DFT results

WC predicts that Mg4Pb4S7Se (Cm, #8) (+1% biaxial strain in the (100) plane) has an average electron effective mass of 0.55 m_0.
In the lab, unstrained CuCl (P63mc) shows a volume of 21.25 Å³/atom (diffraction). r2SCAN+D3(BJ) predicts that beta-CuCl (+0.8% uniaxial strain along [1-100]) has a volume per atom of 18.9 Å³/atom.
SevenNet-l3i5 (machine-learned potential) predicts that Cr5P4I4 (P3m1, #156) has a lowest optical phonon frequency at Γ (imaginary shown as negative) of 73.62 cm⁻¹.
MACE-MPA-0 (machine-learned potential) gives Ni2Co2SiGe (P3m1, #156) (at 2.5 GPa) a volume per atom of 11.1 Å³/atom.
rev-vdW-DF2 gives Mo3WTe8 (Pmm2, #25) (+2% uniaxial strain along [001]) a longest Mo bond length in the first coordination shell of 2.750 Å and a mean transverse strain ε_trans of -0.414 %.
PBEsol gives TiCo6Ge6 (P6/mmm) (+2% biaxial strain in the (11-20) plane, other dimensions held) a density of states within about 0.4 eV of the Fermi energy of 0.864 states/eV per atom, a strain energy of 14.09 meV per atom and a mean biaxial stress (tension positive) of 8.946 GPa.
PBE gives Ga-jadeite (GaNaSi2O6) (+2.25% uniaxial strain along [100]) a strain energy of 2.210 meV per atom and a stress along the uniaxial loading direction (positive for tension) of 3.032 GPa.
r²SCAN gives VSr2TeO6 (R-3m, #166) a computed lowest unoccupied minus highest occupied band energy on the Brillouin-zone sampling grid (can exceed the band gap, 0 if smaller than 0.1 eV) of 0.00 eV.
rVV10 gives CoSnH3 (Cmcm) (at 4 GPa) a volume per atom of 10.1 Å³/atom.
PBEsol predicts that Al2Ni2ZrHf (Amm2, #38) (-2% biaxial strain in the (001) plane) has a longest Zr bond length in the first coordination shell of 2.983 Å and an out-of-plane strain normal to (001) of 1.703 %.
rev-vdW-DF2 gives Rb2Ge2Cl3I3 (Pmmm, #47) an incompressibility of 23 GPa.
PBEsol predicts that GeSi3O8 (Immm) (at 8 GPa) (remark: without LO-TO splitting) has a highest-frequency Γ mode without LO–TO splitting of 939 cm⁻¹.
PBEsol gives GaIn2P3 (Imm2, #44) (-0.8% uniaxial strain along [010]) a longest In bond length in the first coordination shell of 2.540 Å and a mean transverse strain ε_trans of 0.211 %.
PET-OMAD-S+D3(BJ) (machine-learned potential) gives Mg2RbAsSe (I-4m2, #119) (-1.5% biaxial strain in the (001) plane, other dimensions held) a strain energy of 3.671 meV per atom and a mean biaxial stress (tension positive) of -1.314 GPa.
PBE gives InGaAl2O6 (R3) (+3% uniaxial strain along [1-100]) a strain energy of 7.124 meV per atom and a stress along the uniaxial loading direction (positive for tension) of 7.376 GPa.
optB86b-vdW gives a sheet of CrBr3 (+1.5% biaxial strain in its plane) a largest on-site spin moment of 2.972 μB, a strain energy of 1.944 meV per atom and a mean normal membrane stress (tension positive) of 0.627 N/m.